Computed values

* trigonal CaBe2As2 (P-3m1, No. 164): HSE06@PBE theoretical electronic band gap 1.37 eV
* CdSc2O4 (Fd-3m): SevenNet-0+D3(BJ) (machine-learned potential) (remark: without LO-TO splitting) highest optical phonon frequency at Γ 635 cm-1
* Co3NiSi4 (R3), -3% biaxial strain in the (0001) plane: DFT-PBE strain perpendicular to the (0001) plane 2.572 %
* PbO, sheet: WC electron affinity χ 1.71 eV
* trigonal ordered In0.25Ga0.75As0.5Sb0.5 (P3m1, No. 156), (0001) biaxial strain, ε = +0.8%: PW91 ΔE vs. the undeformed cell 1.183 meV/atom, half-trace of the in-plane stress tensor (compression negative) 0.834 GPa
* monoclinic Ag2VCrO4 (P2/c, No. 13): DFT-r2SCAN total magnetic moment per atom 0.00 μ_B/atom
* trigonal SrSi2 (P-3m1, No. 164): DFT-PBEsol c13 33.86 GPa, c33 68.81 GPa, c44 46.40 GPa, Hill-averaged Poisson ratio 0.253, v_L (polycrystal) 5.513 km s⁻¹, transverse wave speed c_T in a polycrystalline solid 3.171 km s⁻¹
* zinc-blende AlP (F-43m): WC cell volume per atom 20.8 Å³ per atom
* MgInTe2I (P2/m): DFT-PBEsol E_f -0.44 eV atom⁻¹
* MgSnSb2 (R3m): DFT-r2SCAN (remark: doubtful) length of lattice vector c 22.43 Å
* orthorhombic Mg3Zn4S3Se4 (Imm2, No. 44), (001) biaxial strain, ε = -4.5%: DFT-PBEsol lattice parameter a 3.808 Å, lattice parameter b 3.808 Å, length of lattice vector c 41.74 Å, ρ 4.096 g/cm3, average distance from each atom to its closest neighbor 2.391 Å, shortest Mg–neighbor distance in the first coordination shell 2.423 Å
* cubic ordered Sn0.375Si0.125Ge0.5 (P-43m, No. 215): WC (remark: doubtful) density of states within about 0.2 eV of the Fermi energy 0.026 states/eV per atom
* orthorhombic TiGeSi (F222, No. 22): DFT-r2SCAN density of states within about 0.2 eV of the Fermi energy 0.345 states/eV per atom
* orthorhombic CaTiO3 (Pnma, No. 62), uniaxial strain ∥ [001]: +1%: PET-MAD-S 1.6 (machine-learned potential) ΔE vs. the undeformed cell 0.885 meV/atom, uniaxial stress (tension positive) 2.506 GPa
* rhombohedral AgCrSeTe (R3m, No. 160): optB88-vdW total magnetic moment per atom 0.75 μ_B/atom
* orthorhombic HfZrO3Se (Pmm2, No. 25): DFT-PBEsol lattice parameter a 3.436 Å, lattice parameter b 3.896 Å, ρ 7.051 g/cm3, average distance from each atom to its closest neighbor 2.115 Å
* orthorhombic HgSTe4 (Pmmn, No. 59), at a pressure of 3 GPa: DFT-r2SCAN (remark: doubtful) density of states within about 0.4 eV of the Fermi energy 0.413 states/eV per atom
* orthorhombic ordered Ba0.5Sr0.5TiO3 (Amm2, No. 38), at the lattice parameters of BaCaTi2O6: DFT-PBE electron effective mass 0.71 m_e
* rhombohedral Co3Sn2 (R-3m, No. 166), (0001) biaxial strain, ε = +1.5%: SevenNet-0 (machine-learned potential) cell volume per atom 15.7 Å³ per atom
* cubic antiperovskite Ba3NAs: r2SCAN+D3(BJ) cell volume per atom 31.8 Å³ per atom
* hexagonal TaSeS (P-6m2, No. 187): PBE+D3(BJ) ρ 8.024 g/cm3, average distance from each atom to its closest neighbor 2.521 Å, lattice parameter a 3.362 Å, length of lattice vector c 24.69 Å, average Ta-site bond length (6 nearest neighbors) 2.532 Å
* rhombohedral Si7C3Ge4 (R3m, No. 160), under biaxial strain of -3% in the (0001) plane, other dimensions fixed: GFN1-xTB (tight binding) density of states within about 0.4 eV of the Fermi energy 0.137 states/eV per atom
* Pb3ZrTi2O9 (P4/mmm): DFT-PBE (remark: without LO-TO splitting) highest optical phonon frequency at Γ 704 cm-1
* tetragonal SbNbO4 (I-4m2, No. 119): SevenNet-0 (machine-learned potential) cell volume per atom 15.5 Å³ per atom; vs measured: SbNbO4 (Pna21): volume = 13.47 Å³/atom (diffraction)